We ran PET-OMAD-S (machine-learned potential) on AlGa4NP4 (P1) (-2.4% (001) biaxial strain) and found that its average volume per atom is 17.4 Å³ per atom.

When TaNbAu8Ag2 (P4/mmm) (ε_[001] = -1.5%, uniaxial) is calculated with r2SCAN, the average volume per atom is 17.4 Å³ per atom.

When Hf2S2TeSe (Imm2) is calculated with PET-MAD-S 1.6 (machine-learned potential), the average volume per atom is 26.1 Å³ per atom.

When rubidium hexafluoromanganate(IV) (P63mc) (NM calculation) is calculated with PBEsol, the average volume per atom is 15.9 Å³ per atom. When Rb2MnF6 (P63mc) is measured, the volume is 15.67 Å³/atom (diffraction).